First-principles data

SrAg5 (F-43m), at 0.5 GPa by r2SCAN+D3(BJ)+SOC -> volume 20.2 Å³/atom; vs expt.: SrAg5 (P6/mmm) at ambient pressure: volume = 21.29 Å³/atom (diffraction)
Ga4GeP2Se (I-42m) by PBEsol -> volume 21.8 Å³/atom
intermetallic AlNb2W3 (P4/mmm, #123) by TPSS -> volume 16.3 Å³/atom
HfSi2GeSe8 (Cmm2, #35) by MACE-MPA-0 (machine-learned potential) -> volume 23.6 Å³/atom
Gd2Si2O7 (C2/m), at 20 GPa by PBEsol -> volume 11.3 Å³/atom; vs expt.: Gd2Si2O7 (P-1) at ambient pressure: volume = 12.29 Å³/atom (diffraction)
Ga2In2AsP3 (R3m, #160), P = 0.5 GPa by HSE06 -> volume 23.7 Å³/atom
MgSnN2 (I41/amd) by PBEsol -> volume 11.2 Å³/atom
monoclinic WNiO4, (100)-plane biaxial strain: +1.5% by HSE06 (remark: not the ground state) -> volume 10.9 Å³/atom; vs expt.: unstrained WNiO4 (P2/c): volume = 10.65 Å³/atom (diffraction)
TaPdGe (P-62m) by r²SCAN -> volume 15.7 Å³/atom
Sc4P3S (Pm-3m, #221) by r²SCAN -> volume 18.5 Å³/atom
IrPdO4 (iridium palladium oxide) (Cmmm, #65), (001)-plane biaxial strain: +0.75% by HSE06 -> volume 10.6 Å³/atom
InVO4 (indium vanadium oxide) (Pnc2, #30) by PET-OMat-S (machine-learned potential) -> volume 11.9 Å³/atom; vs expt.: InVO4 (Cmcm): volume = 13.53 Å³/atom (diffraction)
CdHg2Zn2Te5 (cadmium mercury zinc telluride) (R3m, #160) by PET-OMat-S (machine-learned potential) -> volume 33.8 Å³/atom
TiN (P-62m) by PBEsol -> volume 10.3 Å³/atom; vs expt.: TiN (Fm-3m): volume = 9.51 Å³/atom (diffraction)
Heusler SnPd2Sc by SCAN+rVV10 -> volume 17.2 Å³/atom; vs expt.: volume = 17.19 Å³/atom (diffraction)
MoSiGe (P3_212, #153), (0001)-plane biaxial strain: +0.75% by r2SCAN+D3(BJ)-ATM -> volume 14.2 Å³/atom
Zn3HgS2Se2 (P3m1, #156) by AM05+U -> volume 22.1 Å³/atom
Ag2SbOF5 (Imm2, #44) by r²SCAN -> volume 18.8 Å³/atom
TaGe2 (P6222), at 20 GPa by TM -> volume 14.3 Å³/atom; vs expt.: TaGe2 (P6222) at ambient pressure: volume = 15.79 Å³/atom (diffraction)
NaBa4CuC2O10 (I-42m), at 12 GPa by r²SCAN -> volume 12.9 Å³/atom
SnO2 (tin oxide) (P2_1, #4) by r²SCAN -> volume 22.2 Å³/atom; vs expt.: SnO2 (P42/mnm): volume = 11.91 Å³/atom (diffraction)
LiYPtSi (lithium yttrium platinum silicide) (F-43m, #216) by HSE06 -> volume 16.5 Å³/atom
GeAs4STe6 (P-3m1, #164) by rVV10 -> volume 28.2 Å³/atom
SnCdRbKCl6 (R3, #146) by r²SCAN -> volume 30.0 Å³/atom